| compound | symmetry | system | theory | result | experimental value |
|---|---|---|---|---|---|
| ordered CuBr0.5I0.5 | P3m1 | lattice fixed to that of Cu2ClI | DFT (PBEsol) | mean distance to the nearest neighbour 2.405 Å; mean distance from the Br site to its 4 nearest neighbours 2.397 Å | - |
| LiPd | R-3m | - | WC | calculated band gap 0.00 eV | - |
| BaTiS3 (barium titanium sulfide) | R3m | - | DFT (PBEsol) | volume 21.8 Å³ per atom | BaTiS3 (P63/mmc): volume = 22.92 Å³/atom (diffraction) |
| tantalum tungsten telluride (TaWTe4) | - | 2D sheet | revPBE | work function 4.62 eV | - |